Simulation summary

## Bi₂CrS₄ (P2₁/m)
r²SCAN+rVV10 results
remark: the magnetic order is undecided
largest atomic moment: 2.79 μB
magnetisation: 0.04 T
size of the spin polarisation at Fermi level: 53 %
lead of parallel spins over the best other order: 0.0 meV per magnetic atom

## Y₃V₄Ni₂ (Fddd)
r2SCAN results
largest atomic moment: 1.82 μB
magnetisation: 0.00 T
size of the spin polarisation at Fermi level: 0.00 %
lead of parallel spins over the best other order: -92.2 meV per magnetic atom

## MgBeTe₂ (I4̄2d)
HSE06 results
calculated band gap: 2.85 eV

## CaPdO2 (Cmcm)
r2SCAN results
density: 5.17 g/cm³
cohesive energy: 4.85 eV/atom

## CrS₂ (chromium disulfide) (C2/m)
r²SCAN+rVV10 results
calculated band gap: 0.48 eV

## WGa₉ (C2/m)
r2SCAN results
density: 6.97 g/cm³
energy above competing phases: 81 meV/atom
cohesive energy: 3.32 eV/atom
states at Fermi level: 0.20 per eV per atom

## Ga2MoO6 (Pbcn)
r²SCAN+rVV10 results
density: 5.91 g/cm³
energy above competing phases: 33 meV/atom
cohesive energy: 5.33 eV/atom

## CuPI5 (P21)
r²SCAN+rVV10 results
density: 4.86 g/cm³
energy above competing phases: 40 meV/atom
cohesive energy: 2.21 eV/atom
states at Fermi level: 0.59 per eV per atom

## CdCN2 (R-3m)
AFQMC on cohesion (with the RPA's size correction) results
cohesive energy by AFQMC: 4.52 eV per atom
share of the cohesive energy that comes from correlation: 44 %

## SrTcO₃ (Pm3̄m)
r2SCAN results
largest atomic moment: 1.46 μB
magnetisation: 0.00 T
lead of parallel spins over the best other order: -440 meV per magnetic atom
experimental value: SrTcO3 (perovskite, Pnma): ordered moment = 1.9 μB (powder, for Tc, earlier experiment)

## Fe₂Co₃Ge (P3̄m1)
r2SCAN results
net moment: 1.83 μB per atom

## VSi₂N₄ (P6₃/mmc)
r2SCAN results
bulk modulus: 104 GPa